{"compound": "chalcopyrite CuAlS2", "space_group": "I-42d", "system": "Hg substituting for Cu, 6.25% Hg", "method": "DFT (PBEsol)", "remark": "doubtful: the moment doesn't fit the electron count, so bands are partly filled on this k-mesh", "calculated widest gap near the Fermi level [eV]": 1.265, "calculated gap between filled and empty levels [eV]": 0.000, "experimental value": "undoped CuAlS2 (I-42d): band gap 3.49 eV (300 K, optical)"}
{"compound": "HgPb₂Br₄", "space_group": "#12", "system": "(001)-oriented surface, thickness t = 14.4 Å", "method": "r2SCAN+rVV10", "ionization potential [eV]": 6.55}
{"compound": "Sc₄Al₃N₇", "space_group": "#12", "system": "Cd-on-Al substitution (site 1 of 2), 1 of 9 replaced", "method": "DFT-LDA", "remark": "doubtful: it includes the strain energy of another functional's geometry", "substitution energy [eV]": 5.52}
{"compound": "Sc8BiSbTe6", "space_group": "Fmm2", "method": "DFT (r2SCAN)", "density of states within about 0.4 eV of the Fermi level [states/eV per atom]": 0.602, "energy of mixing from Sc4SbTe3 and Sc4BiTe3 in the Pmm2 structure [meV/atom]": -0.299}
{"compound": "Sc₅SbTe₄", "space_group": "#87", "method": "PET-OMat-S (machine-learned potential)", "energy of formation [eV per atom]": -1.08}
{"compound": "tavorite-type LiNiSO₄F", "system": "neutral vacant S site, 32-atom supercell, referenced to the pure elements", "method": "DFT (r2SCAN)", "defect formation energy [eV]": 9.76}
{"compound": "Ti₃AlO", "space_group": "#63", "system": "neutral vacant Al site, 30 atoms/cell", "method": "hybrid DFT (HSE06)", "remark": "doubtful: the average over energy may be far from the value at the Fermi level itself, and can even change the other way", "density of states within about 0.4 eV of the Fermi level [states/eV per atom]": 0.460}
{"compound": "Li₂BaCd₂SiGe", "space_group": "#12", "method": "DFT (PBEsol)", "volume [Å³ per atom]": 21.7}